Calculated properties

rhombohedral FeNiSi2O6 [R-3, no. 148], -1% biaxial strain in the (0001) plane
functional: MACE-MPA-0 (machine-learned potential)
energy relative to the unstrained cell: 1.964 meV/atom
mean in-plane stress, positive in tension: -2.899 GPa

cubic SRO [Pm-3m, no. 221], on the lattice of SrHfO3
functional: PBEsol
density of states within about 0.2 eV of the Fermi level: 0.382 states/eV per atom
spin polarisation near the Fermi level: -17.29 %
largest spin moment on one atom: 1.713 μB
observed: unstrained SrRuO3 (perovskite, Pnma): ordered moment 1.4 μB (for Ru, neutron diffraction)

orthorhombic Cd3Zn4O7 [Imm2, no. 44]
functional: PBEsol
volume: 13.5 Å³ per atom

beta-yttrium disilicate
functional: PBEsol0
calculated band gap: 7.14 eV

calcite calcium carbonate [R-3c, no. 167]
functional: PBE0@PBE
calculated band gap: 8.01 eV

monoclinic GaAl2BN4 [Cm, no. 8]
functional: PBE+D3(BJ)
volume: 9.5 Å³ per atom

Mg2CdCaSe4 [Cm], +2% biaxial strain in the (001) plane
functional: GLLB-SC
hole mass (harmonic mean over directions): 0.901 m_e

trigonal YInGa2O6 [P-3m1, no. 164], +3% biaxial strain in the (0001) plane
functional: PBEsol
hole mass (harmonic mean over directions): 1.964 m_e
energy relative to the unstrained cell: 13.77 meV/atom
mean in-plane stress, positive in tension: 5.980 GPa

tetragonal PbCdPF [P4/nmm, no. 129]
functional: r2SCAN0
calculated smallest direct gap: 2.385 eV

monoclinic RuCoPd2Si8 [P2/m, no. 10], at 2.5 GPa
functional: PET-MAD-S 1.6 (machine-learned potential)
volume: 14.5 Å³ per atom

PbVBO4 [Cmce]
functional: PBE+U
formation energy: -2.35 eV per atom

Hf2Zr2C3N [R-3m], -0.5% biaxial strain in the (0001) plane
functional: PBEsol
volume: 12.2 Å³ per atom

rhombohedral ordered CoGe0.25Si0.75 [R3, no. 146]
functional: HSEsol
calculated band gap: 0.00 eV

NaY2FeO6 [R-3], -1.5% uniaxial strain along [0001]
functional: mBJ
mean electron effective mass: 2.76 electron masses

orthorhombic BaPbZr2O6 [Pmm2, no. 25]
functional: TPSS
calculated smallest direct gap: 3.648 eV

cubic MnCoNi2 [F-43m, no. 216]
functional: AM05
volume: 10.9 Å³ per atom

orthorhombic Pb3SnS2Se2 [Pmmm, no. 47], -3% uniaxial strain along [100]
functional: revPBE
volume: 28.5 Å³ per atom

orthorhombic Nb2WMoS8 [Pmm2, no. 25]
functional: rev-vdW-DF2
density: 5.377 g/cm³
mean distance to the nearest neighbour: 2.427 Å
lattice constant a: 3.252 Å
lattice constant b: 12.16 Å
lattice constant c: 5.641 Å
mean distance from the S site to its 3 nearest neighbours: 2.442 Å

hexagonal Cs3AuS [P63/mmc, no. 194]
functional: r2SCAN
volume: 51.3 Å³ per atom

hexagonal ZrSiC2 [P63mc, no. 186], +2% biaxial strain in the (0001) plane
functional: HSE06
calculated smallest direct gap: 1.677 eV

orthorhombic FeCoPtNi [Pmmm, no. 47], -1.5% uniaxial strain along [010]
functional: EAM (force field)
energy relative to the unstrained cell: 0.491 meV/atom
uniaxial stress, positive in tension: -0.853 GPa

tetragonal ordered Hf0.5Zr0.5O2 [P-4m2, no. 115]
functional: PBE
lowest optical phonon at the zone centre (negative if imaginary): 54.32 cm⁻¹
mean electronic relative permittivity: 5.256

orthorhombic zirconium disilicide [Fddd, no. 70], -1.5% biaxial strain in the (001) plane
functional: PBEsol
calculated band gap: 0.00 eV
observed: unstrained ZrSi2 (Cmcm): band gap 0 eV (metallic, no gap)

orthorhombic dicalcium ruthenate [Cmce, no. 64]
functional: SevenNet-0 (machine-learned potential)
volume: 12.8 Å³ per atom
observed: Ca2RuO4 (Pbca): volume 12.69 Å³/atom (diffraction)